First-principles data

IrPtNiAl<sub>3</sub> (space group P4mm); MACE-MPA-0 (machine-learned potential); elastic constant C44: 98.71 GPa
ZrMoN<sub>2</sub> (space group P-6m2); MACE-MPA-0 (machine-learned potential); elastic constant C44: 39.73 GPa
Ba<sub>2</sub>BiSbO<sub>6</sub> (space group R-3); MACE-MPA-0 (machine-learned potential) (remark: doubtful: the cell is unstable against strain in DFT); elastic constant C44: 49.10 GPa
Cd<sub>3</sub>Zn<sub>3</sub>S<sub>5</sub>Se (space group P3m1); MACE-MPA-0 (machine-learned potential); elastic constant C44: 15.86 GPa; Poisson's ratio (Hill average): 0.336; longitudinal speed of sound in a polycrystal: 4.216 km/s; transverse speed of sound in a polycrystal: 2.096 km/s; elastic Debye temperature: 243.8 K
hexagonal-diamond Ge (space group P63/mmc); CHGNet 0.3.0 (machine-learned potential); elastic constant C44: 5.76 GPa; Poisson's ratio (Hill average): 0.473; Vickers hardness (empirical estimate): 0.434 GPa; longitudinal speed of sound in a polycrystal: 3.317 km/s; transverse speed of sound in a polycrystal: 0.754 km/s; elastic Debye temperature: 89.09 K [observed: Ge (Fd-3m): Poisson's ratio 0.207 (isotropic average of measured elastic constants), longitudinal speed of sound 5400 m/s (low frequency), transverse speed of sound 3.1 km/s (293 K); Ge (diamond, Fd-3m): Knoop hardness 800 kgf/mm² (298 K); Ge (phase not stated): Debye temperature 374 K (low temperature limit)]
metallic rhodium (Rh) (space group Fm-3m); DFT-PBEsol; elastic constant C44: 213.3 GPa [observed: C44 184.1 GPa (single crystal, 300 K)]
LaBiFe<sub>2</sub>O<sub>6</sub> (space group R3); PET-OMat-S+D3(BJ) (machine-learned potential); elastic constant C44: 65.95 GPa; Poisson's ratio (Hill average): 0.284; longitudinal speed of sound in a polycrystal: 5.498 km/s; transverse speed of sound in a polycrystal: 3.022 km/s; elastic Debye temperature: 433.2 K
Nb<sub>3</sub>TaC<sub>3</sub>Si (space group P3m1); MACE-MPA-0 (machine-learned potential); elastic constant C44: 158.9 GPa; Poisson's ratio (Hill average): 0.292; longitudinal speed of sound in a polycrystal: 7.011 km/s; transverse speed of sound in a polycrystal: 3.800 km/s; elastic Debye temperature: 542.7 K
face-centered cubic platinum; optB86b-vdW; elastic constant C44: 72.13 GPa [observed: C44 76.5 GPa (single crystal, 300 K)]
In<sub>2</sub>ScAlN<sub>4</sub> (space group I-42m); PET-MAD-S 1.6 (machine-learned potential); elastic constant C44: 100.3 GPa; Poisson's ratio (Hill average): 0.309; longitudinal speed of sound in a polycrystal: 6.729 km/s; transverse speed of sound in a polycrystal: 3.535 km/s; elastic Debye temperature: 489.6 K
hexagonal tungsten silicide; DFT (r2SCAN); elastic constant C44: 155.8 GPa; Poisson's ratio (Hill average): 0.217; longitudinal speed of sound in a polycrystal: 6.789 km/s; transverse speed of sound in a polycrystal: 4.082 km/s; elastic Debye temperature: 566.8 K [observed: WSi2 (I4/mmm): Poisson's ratio 0.14, Debye temperature 625 K (single crystal, from elastic constants, from pulse-echo elastic constants at room temperature)]
WRe3S4Te4 (space group R3m); PET-MAD-S 1.6 (machine-learned potential); elastic constant C44: 30.66 GPa; Poisson's ratio (Hill average): 0.294; longitudinal speed of sound in a polycrystal: 3.688 km/s; transverse speed of sound in a polycrystal: 1.991 km/s; elastic Debye temperature: 237.8 K
CaMnFeBi<sub>2</sub> (space group I-4m2); PET-OMat-S (machine-learned potential); elastic constant C44: 21.38 GPa; Poisson's ratio (Hill average): 0.338
ScInAl<sub>2</sub>N<sub>4</sub> (space group P3m1); PET-OMAD-S (machine-learned potential); elastic constant C44: 52.58 GPa; Poisson's ratio (Hill average): 0.324; longitudinal speed of sound in a polycrystal: 7.471 km/s; transverse speed of sound in a polycrystal: 3.815 km/s; elastic Debye temperature: 546.9 K
Ba<sub>3</sub>Si<sub>2</sub> (space group P4<sub>3</sub>2<sub>1</sub>2); SevenNet-l3i5 (machine-learned potential); elastic constant C44: 16.51 GPa; Poisson's ratio (Hill average): 0.350; longitudinal speed of sound in a polycrystal: 2.857 km/s; transverse speed of sound in a polycrystal: 1.371 km/s; elastic Debye temperature: 141.3 K
Sr<sub>2</sub>GaSbO<sub>6</sub> (space group P4/mmm), same cell size and shape as Ba<sub>2</sub>GaSbO<sub>6</sub>; DFT-PBE; elastic constant C44: 64.61 GPa; Poisson's ratio (Hill average): 0.217; longitudinal speed of sound in a polycrystal: 5.828 km/s; transverse speed of sound in a polycrystal: 3.504 km/s; elastic Debye temperature: 481.5 K